chalcopyrite CuAlSe$_2$ by r2SCAN -> formation energy -0.75 eV/atom
La2CuTiO6 in P21/c by r2SCAN -> density 6.54 g/cm³, energy above competing phases 27 meV/atom, cohesive energy 6.42 eV/atom
BaBiAuO$_2$ in Cmcm by r²SCAN+rVV10 -> volume 22.0 Å³/atom
Tl$_3$Ag(SeO$_3$)$_2$ in P$\bar{3}$m1 by HSE06 -> calculated band gap 3.89 eV
CaPbTeO6 in P42nm by r²SCAN+rVV10 -> magnetic moment 0.00 μB/atom
Na$_2$Pd$_3$Tl in P6/mmm by r2SCAN -> formation energy -0.21 eV/atom
Mn$_2$Co$_2$Zn in P4/m by r2SCAN -> volume 12.3 Å³/atom
MnPd$_2$F$_6$ in P2$_1$/c by r²SCAN+U -> magnetic moment 0.00 μB/atom
Gd$_3$AlO$_6$ in Cmc2$_1$ by r2SCAN (remark: the magnetic order is undecided) -> largest atomic moment 6.86 μB, magnetisation 0.00 T, lead of parallel spins over the best other order -3 meV per magnetic atom
CsHgBi in Cmcm by PBE -> volume 50.4 Å³/atom
Bi2CoTcO6 in R3 by r2SCAN -> volume 12.7 Å³/atom
La$_2$Fe$_{13}$Si$_4$ in R3m by PBE -> formation energy -0.25 eV/atom
NaSbSe$_2$ in Cc by r2SCAN -> volume 28.3 Å³/atom
Mn$_5$FeGe$_2$ in P$\bar{4}$m2 by r²SCAN+rVV10 -> formation energy -0.15 eV/atom
MnNi$_4$Al in Cmcm by r2SCAN -> calculated band gap 0.00 eV
CsC$_3$N$_3$Se$_3$ in C2/c by r²SCAN+rVV10 -> volume 22.6 Å³/atom
L12 Ag$_3$In by r2SCAN -> volume 18.3 Å³/atom [experiment: volume 17.79 Å³/atom (diffraction)]
RuScMg2O6 in #1 by r2SCAN -> largest atomic moment 1.56 μB, lead of parallel spins over the best other order -19 meV per magnetic atom
VBr$_4$ in P$\bar{4}$3m by r²SCAN+U -> magnetic moment 0.00 μB/atom
LaNi$_5$Si$_2$P in Cmcm by r2SCAN -> formation energy -0.75 eV/atom
MgSiN2 in R-3m by r2SCAN -> magnetic moment 0.00 μB/atom
MoO$_3$ in Ima2 by r²SCAN+U -> volume 13.7 Å³/atom [experiment: MoO3 (Pnma): volume 12.69 Å³/atom (diffraction)]
PmCuGe in P$\bar{6}$m2 by r2SCAN (remark: 4f moments left out) -> magnetic moment 0.08 μB/atom
Ta$_5$RuB$_4$ in Pmmn by PBE -> density 14.16 g/cm³, cohesive energy 7.94 eV/atom, states at Fermi level 0.47 per eV per atom